Task: estimate the PBEsol result for trigonal In2AlSb2As (#156) (-1.2% equibiaxial strain in (0001)).
Answer: lowest zone-centre optic mode frequency (negative when imaginary) 31.27 1/cm

Task: estimate the rVV10 result for hexagonal Ga2NBr (#187).
Answer: effective mass of electrons 0.82 m_0

Q: What does SevenNet-l3i5 (machine-learned potential) give for monoclinic Co6HfZr2Si6 (#12) (+1% equibiaxial strain in (100))?
A: The atomic volume is 13.6 Å^3/atom.

Q: What does PBEsol give for tetragonal YGe2NbO8 (#82) (+1% uniaxial strain parallel to [100]) (remark: doubtful: the k-points may have missed a band edge, or a crossing of bands)?
A: The effective mass of electrons is 2.11 m_0.

Q: What does r2SCAN give for RuNiCu3 (I4mm) (-0.8% biaxial strain in the (110) plane)?
A: The unit-cell parameter a is 2.529 Å, the length of lattice vector c is 18.30 Å, the ρ is 9.944 g/cm3, the ⟨d_NN⟩ is 2.487 Å, the minimum first-shell coordination distance d_min of Ni is 2.455 Å and the distance from nickel to the furthest atom in its first coordination sphere is 2.529 Å.

Task: estimate the PBEsol result for orthorhombic PbSi3C2Ge2 (#35) (at 5 gigapascals).
Answer: atomic volume 16.0 Å^3/atom

Task: estimate the LDA result for rutile GeO2 (#136) (at 2.5 gigapascals).
Answer: theoretical smallest valence-to-conduction band gap at the same k-point 1.849 eV
In experiments on GeO2 (rutile, P42/mnm) at ambient pressure, the band gap is 4.6 eV (single crystal, spectroscopic ellipsometry).

Q: What does PET-OMat-S (machine-learned potential) give for chalcopyrite AgAlTe2 (+1.6% equibiaxial strain in (001))?
A: The atomic volume is 31.7 Å^3/atom.
Measurements on unstrained AgAlTe2 (I-42d) find a volume of 29.31 Å³/atom (diffraction).

Q: What does r2SCAN give for rhombohedral CoAuC4 (#166) (at the lattice parameters of CoNiC4)?
A: The theoretical band gap is 0.00 eV.

Q: What does LDA give for rhombohedral HgZnS2 (#166)?
A: The lowest zone-centre optic mode frequency (negative when imaginary) is -105.3 1/cm.

Q: What does PBEsol give for CsCuO (Cmcm) (remark: doubtful)?
A: The unit cell dimension b is 10.40 Å.
As measured, it has a = 5.899, b = 10.238, c = 5.086 Å (diffraction, on the paper's own axes).

Q: What does PET-OMAD-S (machine-learned potential) give for tetragonal Pb4SnSe5 (#139) (-2% equibiaxial strain in (001))?
A: The atomic volume is 27.0 Å^3/atom.

Task: estimate the HSE06@PBE result for B6N5As (R32) (at 1.5 GPa).
Answer: theoretical band gap 2.36 eV

Q: What does r2SCAN give for LaHg2 (P6/mmm) (-3% biaxial strain in the (0001) plane) (remark: without LO-TO splitting)?
A: The ω_max(Γ) is 134 1/cm.

Q: What does PBE give for rhombohedral Mg2Zn3Se2Te3 (#160)?
A: The unit-cell parameter a is 4.326 Å, the length of lattice vector c is 53.02 Å, the ρ is 4.554 g/cm3 and the ⟨d_NN⟩ is 2.628 Å.

Q: What does PET-OMat-S (machine-learned potential) give for rhombohedral CdCoTe2 (#160) (remark: not the ground state)?
A: The formation energy is -0.06 eV/atom.

Task: estimate the PBE result for MnP-type NiSi (#62) (at 2 gigapascals).
Answer: DOS within ~0.2 eV of E_F 0.237 states/eV per atom

Task: estimate the MACE-MPA-0+D3(BJ) (machine-learned potential) result for orthorhombic HfZr3O8 (#25) (-3% equibiaxial strain in (001)).
Answer: atomic volume 10.9 Å^3/atom

Q: What does GFN1-xTB (tight binding) give for trigonal GeBi4Te7 (#164)?
A: The atomic volume is 28.9 Å^3/atom.

Q: What does HSE06 give for BaPbF6 (R-3m)?
A: The theoretical band gap is 5.03 eV.

Q: What does WC give for tetragonal BaCaNb2O6 (#123) (remark: doubtful)?
A: The DOS within ~0.2 eV of E_F is 0.243 states/eV per atom.

Task: estimate the LDA result for monoclinic Ba2Ge2Se3Te3 (#8).
Answer: atomic volume 29.0 Å^3/atom

Q: What does PBEsol give for elpasolite Cs2NaScBr6 (remark: without LO-TO splitting)?
A: The ω_max(Γ) is 244 1/cm.

Q: What does PET-OMat-S (machine-learned potential) give for Nb3V2N5 (Amm2) (+2% biaxial strain in the (100) plane)?
A: The atomic volume is 10.5 Å^3/atom.

Q: What does PBEsol give for monoclinic W2NbMoGe2Si6 (#6) (+1% equibiaxial strain in (001))?
A: The DOS within ~0.4 eV of E_F is 0.238 states/eV per atom, the total energy per atom referenced to zero strain is 3.862 meV/atom and the mean in-plane stress σ_∥ (positive = tensile) is 4.421 GPa.

Q: What does PBE+D3 give for hexagonal InGaSSe (#187) (remark: doubtful: it includes the strain energy of another functional's geometry)?
A: The formation energy is -0.59 eV/atom.

Task: estimate the WC result for monoclinic TaW4 (#12).
Answer: DOS within ~0.2 eV of E_F 0.383 states/eV per atom

Task: estimate the PBEsol result for TiN (-0.75% uniaxial strain parallel to [111]).
Answer: atomic volume 9.3 Å^3/atom
Experiment gives unstrained TiN (Fm-3m) a volume of 9.49 Å³/atom (diffraction).

Q: What does revTPSS give for tetragonal KScF4 (#119) (at the lattice parameters of KGaF4)?
A: The theoretical band gap is 6.65 eV.

Task: estimate the r²SCAN+D3(BJ) result for trigonal WSnS4 (#164).
Answer: atomic volume 20.1 Å^3/atom

Task: estimate the PBEsol result for NaZnO4 (P2/m).
Answer: formation energy -0.79 eV/atom

Task: estimate the PBE result for orthorhombic DySm2Co2P2 (#57).
Answer: formation energy -0.84 eV/atom